r2SCAN gives an ultrathin sheet of tungsten(IV) telluride an ionization potential (IP) of 4.9 eV.
PBEsol gives In₄GaAsSb₄ [R-3m] a volume of 26 Å^3/atom.
LDA predicts that Ca₃PTaO₇ [I4mm] has an average DOS within approximately ±0.4 eV of the Fermi level of 0.061 states/eV per atom.
PBE gives low quartz (silicon(IV) oxide) (-1.2% equibiaxial strain in (0001)) an out-of-plane strain normal to (0001) of 0.206 %.
PET-OMat-S (machine-learned potential) gives CoNiC₂O₆ [R-3] (-0.8% equibiaxial strain in (10-10)) a volume of 9 Å^3/atom.
RPBE gives an ultrathin sheet of MnFeBr₄ (uniaxial strain εyy = +1%, y in-plane and ⊥ shortest lattice vector) a work function Φ of 4.9 eV.
r2SCAN gives ScCu2InO4 [P-3m1] a lowest zone-center optical phonon frequency (negative if imaginary) of 45.85 cm-1.
PBEsol predicts that SrRuO3 [I4/mcm] (-1.5% biaxial strain in the (001) plane) has a lattice parameter a of 5.406 Å, a lattice parameter c of 8.017 Å, a density of 6.709 g/cm3, an average nearest-neighbor distance ⟨dNN⟩ of 2.075 Å, a smallest first-neighbour distance of strontium of 2.516 Å and a longest Sr bond length in the first coordination shell of 3.052 Å. Experimentally, unstrained SrRuO3 (orthorhombic, Pnma) has a density of 6.484 g/cm³.
PBEsol gives Fe₃Co₂Ni [Cmmm] a ΔHf of 0.0 eV per atom.
PBE+D3(BJ) predicts that Hf₃ZrS₆Se₂ [Pm] (+3% equibiaxial strain in (001)) has a volume of 23 Å^3/atom.
PBEsol predicts that LaRe₃Si₂ [P6/mmm] (+2% equibiaxial strain in (0001)) (remark: doubtful: the k-mesh, or the interpolation on it, may be too coarse) has an average DOS within approximately ±0.2 eV of the Fermi level of 0.862 states/eV per atom.
LDA gives lanthanum orthoarsenate [I4₁/amd] (at 8 gigapascals) (remark: without LO-TO splitting) a highest-frequency Γ mode without LO–TO splitting of 900 cm-1.
GFN1-xTB (tight binding) predicts that AlB5As6 [P-62m] (remark: without LO-TO splitting) has a highest-frequency Γ mode without LO–TO splitting of 891 cm-1.
optB88-vdW gives ZnSc2O4 [Fd-3m] (remark: doubtful: it includes the strain energy of another functional's geometry) a ΔHf of -3.3 eV per atom.
PBE gives La2ScLuO6 [Pm] a density of 5.911 g/cm3, an average nearest-neighbor distance ⟨dNN⟩ of 2.135 Å, a lattice parameter a of 6.289 Å, a lattice constant b of 4.030 Å, a lattice parameter c of 6.855 Å and an angle β between the conventional lattice vectors a and c of 106.3 deg.
HSE06@PBE gives MoSSe [P3m1] ((0001) biaxial strain, ε∥ = +1.5%, ε⊥ = 0) a theoretical band gap Eg of 0.8 eV. Experimentally, MoSSe (P3m1) has an optical gap of 1.78 eV (film, 1 layer, 0 K, photoluminescence of the neutral exciton).
HSE06@PBE predicts that an ultrathin sheet of GST-124 has a theoretical band gap Eg of 0.8 eV.
PET-OMat-S (machine-learned potential) gives PdPt₃ [Pmmm] a lowest zone-center optical phonon frequency (negative if imaginary) of 70.70 cm-1.
PBEsol predicts that bismuth iron oxide [R3c] ((0001) biaxial strain, ε∥ = +1%, ε⊥ = 0) (remark: not the ground state) has an average nearest-neighbor distance ⟨dNN⟩ of 2.040 Å, a smallest first-neighbour distance of bismuth of 2.365 Å and a longest Bi bond length in the first coordination shell of 2.451 Å.
GFN1-xTB (tight binding) gives SiGe [P6₃/mmc] a lowest zone-center optical phonon frequency (negative if imaginary) of 64.52 cm-1.
PBE gives Ta₂AuMg [Pmmm] a density of 13.45 g/cm3, an average nearest-neighbor distance ⟨dNN⟩ of 2.810 Å, a lattice parameter a of 2.950 Å, a lattice constant b of 4.329 Å, a lattice parameter c of 5.638 Å and an average of the 12 shortest interatomic distances from the Mg site of 2.942 Å.
PBEsol gives WMo₂N₃ [C2/m] a lattice parameter a of 14.71 Å, a lattice constant b of 2.826 Å, a lattice parameter c of 5.676 Å, a density of 11.76 g/cm3, an average nearest-neighbor distance ⟨dNN⟩ of 2.155 Å and an angle β between the conventional lattice vectors a and c of 90.03 deg.
PET-OMat-S (machine-learned potential) gives BaGa2B2 [I4/mmm] a lowest zone-center optical phonon frequency (negative if imaginary) of 92.06 cm-1.
PBE gives chalcopyrite silver gallium disulfide [I-42d] (remark: without LO-TO splitting) a highest-frequency Γ mode without LO–TO splitting of 332 cm-1. Experimentally, AgGaS2 (I-42d) has a highest zone-centre phonon of 368 cm⁻¹ (a transverse E mode).